First-principles data

CaAl3Zn [I4mm] by AM05 -> ΔHf -0.23 eV/atom
LiAlTe2 [P3m1] by RPA@r2SCAN -> ΔHf -0.77 eV/atom
Ca3AsFBr2 [P4/mmm] by PBEsol -> ΔHf -2.08 eV/atom
AlInGa2P3As [Cm] by PBEsol -> ΔHf -0.37 eV/atom
K2Te5 [C2/m] by PBEsol -> ΔHf -0.50 eV/atom
boron monophosphide [P63/mmc] by HSE06 (remark: doubtful: it includes the strain energy of another functional's geometry) -> ΔHf 0.87 eV/atom [experiment: BP (cubic, F-43m): formation enthalpy -29 kcal/mol, or -0.629 eV/atom (295 K, from violet phosphorus)]
scandium monosilicide [Pnma] by PET-OMAD-S (machine-learned potential) -> ΔHf -0.91 eV/atom
LiRh2In [Fm-3m] by PBEsol -> ΔHf -0.26 eV/atom
Ba4SiGeS4Se4 [Pm] by r2SCAN+rVV10 -> ΔHf -1.79 eV/atom
Ba4Ag [Pm-3m] by r2SCAN+D3(BJ)-ATM -> ΔHf -0.05 eV/atom
Ta3W4Mo [Pmm2] by OFR2 -> ΔHf 0.08 eV/atom
Ca6MgCd3In2 [I4mm] by SevenNet-0 (machine-learned potential) -> ΔHf -0.37 eV/atom
PtSBr2 [P21/m] by LDA (remark: doubtful: it includes the strain energy of another functional's geometry) -> ΔHf -0.47 eV/atom
Ti3Ni3GeSi2 [P-62m] by PET-OMat-S (machine-learned potential) -> ΔHf -0.73 eV/atom
PtZn2Cu [Cmmm] by MS2 -> ΔHf -0.34 eV/atom
ZrSiC2 [P3m1] by SOGGA11 -> ΔHf -0.21 eV/atom
GaAl6BN8 [P-4m2] by PET-OMat-S (machine-learned potential) -> ΔHf -1.19 eV/atom
Pb3Ge4S3Se4 [R3m] by BEEF-vdW -> ΔHf -0.37 eV/atom
SiC3O8 [C2] by N12 (remark: doubtful: it includes the strain energy of another functional's geometry) -> ΔHf -1.40 eV/atom
BaCu2P2 [I4/mmm] by MACE-MPA-0 (machine-learned potential) -> ΔHf -0.52 eV/atom
CsK4CuO2Se [P4/mmm] by r2SCAN+D3(BJ)-ATM -> ΔHf -1.24 eV/atom
TaIr3 [P63/mmc] by vdW-DF3-opt1 -> ΔHf -0.68 eV/atom
Sc2InAlN4 [R3m] by AM05 (remark: doubtful: it includes the strain energy of another functional's geometry) -> ΔHf -1.15 eV/atom
rhombohedral LaFeO3 [R-3c] by r²SCAN -> ΔHf -2.72 eV/atom [experiment: LaFeO3 (Pnma): formation enthalpy -1374 kJ/mol (298 K)]